DFT results

CNBr [Pmmn]; r²SCAN+D4; computed smallest direct band-gap energy E_g,dir 5.49 eV
Th₂K₂P₃F [P-6m2]; GW (G₀W₀@r²SCAN); computed VBM–CBM gap 1.7 eV
ZnTi₂B₂ [Cmmm]; DFT (r2SCAN); crystal density 5.46 g/cm³; E_hull (compound itself excluded from the hull) 8 meV/atom; energy of cohesion 5.42 eV/atom; total density of states (TDOS) at E_F 0.28 per eV per atom
anglesite (PbSO4) [Pnma]; hybrid DFT (HSE06) (remark: without LO-TO splitting); highest-frequency Γ mode without LO–TO splitting 1241 cm^-1 [observed: highest zone-centre phonon 1157 cm⁻¹ (Raman)]
La2MgSn2 [P4/mbm]; phonons alone in r²SCAN, at 300 K; mean free path of conduction electrons at 300 K with the r2SCAN meta-GGA 6.1 nm
Ga₄Ni₃Na₈ [P-3m1]; r²SCAN+rVV10; crystal density 2.56 g/cm³; E_hull (compound itself excluded from the hull) 48 meV/atom; energy of cohesion 2.55 eV/atom; total density of states (TDOS) at E_F 0.43 per eV per atom
Be₂LiKF₆ [I4₁/a]; r²SCAN+rVV10 (remark: without LO-TO splitting); highest-frequency Γ mode without LO–TO splitting 1017 cm^-1
LaBi3S6 [Pmn21]; r²SCAN+rVV10; static dielectric constant κ 49
K2Ag3BH4 [P-3]; r²SCAN+rVV10; crystal density 3.44 g/cm³; E_hull (compound itself excluded from the hull) 66 meV/atom; energy of cohesion 2.91 eV/atom; total density of states (TDOS) at E_F 0.20 per eV per atom
Nb₂BaO₆ [Pbcn]; r²SCAN+rVV10; crystal density 5.35 g/cm³; E_hull (compound itself excluded from the hull) 41 meV/atom; energy of cohesion 6.78 eV/atom [observed: Nb2BaO6 (phase not stated): density 5.44 g/cm³]
cubic Sr2Si [Fm-3m]; hybrid DFT (HSE06); ΔH_f -0.4 eV/atom [observed: Sr2Si (Pnma): formation enthalpy -119.1 kJ/mol, or -0.4115 eV/atom (powder, 298 K, Knudsen effusion mass spectrometry and weight loss)]
CaMg2Bi2 [P-3m1]; r²SCAN+rVV10; wavenumber of the softest optical phonon 60 cm^-1; highest phonon frequency at Γ with the non-analytical term correction 248 cm^-1; vibrational frequency of calcium moving in phase with its own copies 149 cm^-1
Sb₂AsO₈P [P-1]; DFT (r2SCAN); m*_DOS,e 2.46 mₑ; effective electron mass m_n* in the direction of lowest mass 0.98 mₑ; m*_e along the heaviest axis 4.94 mₑ; vertical energy gap from the conduction band edge to the next band up 0.20 eV; DOS effective mass m_d* for holes 1.91 mₑ; smallest principal effective mass of holes 0.69 mₑ
Sc₄NaSe₅ [I4/m]; r²SCAN+rVV10, from the optical spectrum; plasma frequency of the Drude term 3.81 eV
Sr₂BaSb₂ [P-3m1]; a calculation of masses (PBEsol's bands fitted to HSE06's, with spin-orbit coupling); assured valence-band Fermi surface complexity factor N_v*K* from HSE06 1.7; assured hole density-of-states effective mass (HSE06) 1.02 mₑ
Cs₂TeSe₂ [Pmmn]; r²SCAN+rVV10; mean atomic volume 38 Å³ per atom